Calculated properties

We ran HSE06 on tetragonal V2Ru3Zn (space group P4/mmm, #123) and found that its cell volume per atom is 13.3 Å^3/atom. When TiPt2S2Se4 (space group P3m1) (-1% biaxial strain in the (0001) plane) is calculated with GFN1-xTB (tight binding) (remark: doubtful: it relaxed to a cell whose proportions differ from the given one's by over 8%), the cell volume per atom is 17.8 Å^3/atom. When trigonal Rb2LiAlF6 (space group P-3m1, #164) ((11-20) biaxial strain, ε = -1%) is calculated with r2SCAN, the cell volume per atom is 14.4 Å^3/atom. We ran SCAN on tetragonal AgYSn2 (space group P4/mmm, #123) and found that its cell volume per atom is 23.1 Å^3/atom. We ran HSE06 on tetragonal Ag4OBrI (space group I4mm, #107) and found that its cell volume per atom is 21.9 Å^3/atom. When tetragonal Zn2SnSiAs4 (space group I-42m, #121) is calculated with LDA, the cell volume per atom is 22.5 Å^3/atom. When WIr7 (space group Fm-3m) is calculated with HSEsol, the cell volume per atom is 13.9 Å^3/atom. We ran r2SCAN on MgAg2SiS4 (space group I-42m) (at 1 GPa) and found that its cell volume per atom is 21.4 Å^3/atom. We ran PBEsol on tetragonal Zn2SnSe4 (space group I-4, #82) (under 1.5 GPa) and found that its cell volume per atom is 23.9 Å^3/atom. When triclinic H3S2 (space group P1, #1) (under 1.5 GPa) is calculated with r²SCAN+rVV10, the cell volume per atom is 13.2 Å^3/atom. When InAsO3 (space group R3m) is calculated with r2SCAN, the cell volume per atom is 15.6 Å^3/atom. When Sc2RhPt (space group P4/mmm) is calculated with PBEsol, the cell volume per atom is 16.7 Å^3/atom. We ran PBEsol+D3(BJ) on rhombohedral ordered CdS0.25Te0.75 (space group R3m, #160) and found that its cell volume per atom is 30.6 Å^3/atom. When tetragonal Hg5Zn2S7 (space group I-4m2, #119) is calculated with PBEsol, the cell volume per atom is 23.4 Å^3/atom. When Cd5SSe3Te (space group R3m) (at 8 GPa) is calculated with PET-OMAD-S (machine-learned potential), the cell volume per atom is 25.3 Å^3/atom. When monoclinic Hf2NiS4 (space group Cm, #8) is calculated with MACE-MPA-0+D3(BJ) (machine-learned potential), the cell volume per atom is 18.3 Å^3/atom. When Sr3PbSe4 (space group P4/mmm) (+0.5% biaxial strain in the (001) plane) is calculated with r2SCAN, the cell volume per atom is 30.8 Å^3/atom. We ran r²SCAN+rVV10 on tetragonal LiNiBr4 (space group I-4, #82) (remark: not the ground state; doubtful: it relaxed to a cell whose proportions differ from the given one's by over 8%) and found that its cell volume per atom is 28.5 Å^3/atom. We ran r2SCAN on monoclinic Sr2Ag3In (space group Cm, #8) and found that its cell volume per atom is 26.6 Å^3/atom. When tetragonal Ta2RhNiCu2Al2 (space group P-4m2, #115) is calculated with PET-OMat-S (machine-learned potential), the cell volume per atom is 14.2 Å^3/atom. We ran MACE-MPA-0 (machine-learned potential) on TaSb2N3 (space group P4/mmm) and found that its cell volume per atom is 15.1 Å^3/atom. When orthorhombic ordered Mg0.25Zn0.75S (space group Amm2, #38) is calculated with PBEsol, the cell volume per atom is 20.0 Å^3/atom. When GeAs2S2Te2 (space group R3m) is calculated with LDA, the cell volume per atom is 22.6 Å^3/atom. We ran r²SCAN+rVV10 on orthorhombic CdZn4Se4Te (space group Imm2, #44) and found that its cell volume per atom is 24.6 Å^3/atom. We ran PBEsol on orthorhombic BaPtSbGe2 (space group Fmm2, #42) and found that its cell volume per atom is 23.0 Å^3/atom. We ran r2SCAN on GaAl3N3Sb (space group Amm2) and found that its cell volume per atom is 14.1 Å^3/atom. When cubic ordered AgI0.25Cl0.75 (space group Pm-3m, #221) is calculated with PET-OMAD-S (machine-learned potential), the cell volume per atom is 22.1 Å^3/atom. We ran OFR2 on tetragonal TaZn (space group P4/mmm, #123) and found that its cell volume per atom is 15.6 Å^3/atom. We ran r2SCAN on BaCaZnIn (space group F-43m) and found that its cell volume per atom is 31.8 Å^3/atom. Experiment gives unstrained Ba (Im-3m) a volume of 63.44 Å³/atom (300 K, diffraction). When bcc barium ((001) biaxial strain, ε = -3%) is calculated with HSE06, the cell volume per atom is 65.7 Å^3/atom. We ran PET-MAD-S 1.6 (machine-learned potential) on cubic ordered GaSb0.25As0.75 (space group P-43m, #215) and found that its cell volume per atom is 24.3 Å^3/atom. When tetragonal Sc3CoPt2 (space group P4/mmm, #123) is calculated with PBEsol, the cell volume per atom is 16.4 Å^3/atom.